DFT results

With vdW-DF-C09, we obtain for Mg1 O1 (space group Fm-3m) a V/N of 10 A^3/atom. Experiment gives it a volume of 9.34 Å³/atom (diffraction).
With PBE, we obtain for Ta2SbAsO10 (space group Pm) (at 10 GPa) a V/N of 13 A^3/atom.
With SevenNet-0 (machine-learned potential), we obtain for Fe1 H2 Mn1 O4 (space group Pmc2₁) (at 2 GPa) a V/N of 9 A^3/atom.
With PET-OMAD-S (machine-learned potential), we obtain for Pb6SSe2Te3 (space group C2/m) (+2.4% biaxial strain in the (001) plane) a V/N of 31 A^3/atom.
With PBEsol, we obtain for Sb1 Te2 Tl1 (space group R-3m) a V/N of 33 A^3/atom. In the lab, Sb1 Te2 Tl1 (R-3m) shows a volume of 32.93 Å³/atom (diffraction).
With PBE+D3(BJ), we obtain for GaSb-I a V/N of 29 A^3/atom.
With optB88-vdW, we obtain for TaReS2Te2 (space group P3m1) a V/N of 23 A^3/atom.
Calculations on Hf1 Nb1 O8 Zr2 (space group Pmm2) (+0.8% uniaxial strain along [001]) with MACE-MPA-0 (machine-learned potential) yield a V/N of 11 A^3/atom.